Computed values

compound  symmetry  system  method  remark  result  observed
Al5C3N  P63mc  -1% biaxial strain in the (0001) plane  GGA-PBEsol  -  volume 11.1 Å³ per atom  unstrained Al5C3N (P63mc): volume = 11.22 Å³/atom (diffraction)
AgMgSbO4  I-4  -  HISS  -  mean electron effective mass 0.44 electron masses  -
L12 Pt3In  -  +1.6% biaxial strain in the (111) plane  HSE  -  density of states within about 0.2 eV of the Fermi level 0.582 states/eV per atom; mean Fermi velocity 4.894 10⁵ m/s; energy relative to the unstrained cell 8.069 meV/atom; mean in-plane stress, positive in tension 4.854 GPa  -
HfCu2  P6/mmm  +0.75% biaxial strain in the (0001) plane  PET-OMat-S (machine-learned potential)  -  lowest optical phonon at the zone centre (negative if imaginary) 109.5 cm⁻¹  -
CuAlSnTe4  I-4  -  HSE  -  formation energy -0.37 eV per atom  -
CrS2  P-3m1  -  HSE  -  density of states within about 0.4 eV of the Fermi level 0.384 states/eV per atom; spin polarisation near the Fermi level 55.28 %; largest spin moment on one atom 2.788 μB  -
W3Al5  Pmmm  -  rev-vdW-DF2  -  density of states within about 0.2 eV of the Fermi level 0.490 states/eV per atom  -
Na3Ag3Sb2  R-3m  -1% uniaxial strain along [0001]  r²SCAN0  -  volume 26.0 Å³ per atom  -
SnSi3O8  C2/m  on the lattice of GeSi3O8  r²SCAN  -  mean distance to the nearest neighbour 1.759 Å; mean distance from the Sn site to its 6 nearest neighbours 1.960 Å  -
CsZnAs  P-6m2  -  rMGGAC  doubtful  hole mass (harmonic mean over directions) 0.255 m_e  -
YScAlN3  P3m1  -  N12  -  calculated band gap 0.20 eV  -
Hf3ZrV4Sn4  Amm2  -  AM05  doubtful: it includes the strain energy of another functional's geometry  formation energy -0.24 eV per atom  -
LuAlB2O6  R-3  -  TM  -  volume 9.5 Å³ per atom  -
NbSi2  P21/m  -  HSE  -  volume 14.8 Å³ per atom  NbSi2 (P6222): volume = 14.60 Å³/atom (diffraction)
NbVAl6  P4/mmm  -  GGA-PBEsol  -  bulk modulus 130 GPa  -
TaSiSb  P4/nmm  -  LDA  -  density of states within about 0.2 eV of the Fermi level 0.213 states/eV per atom  -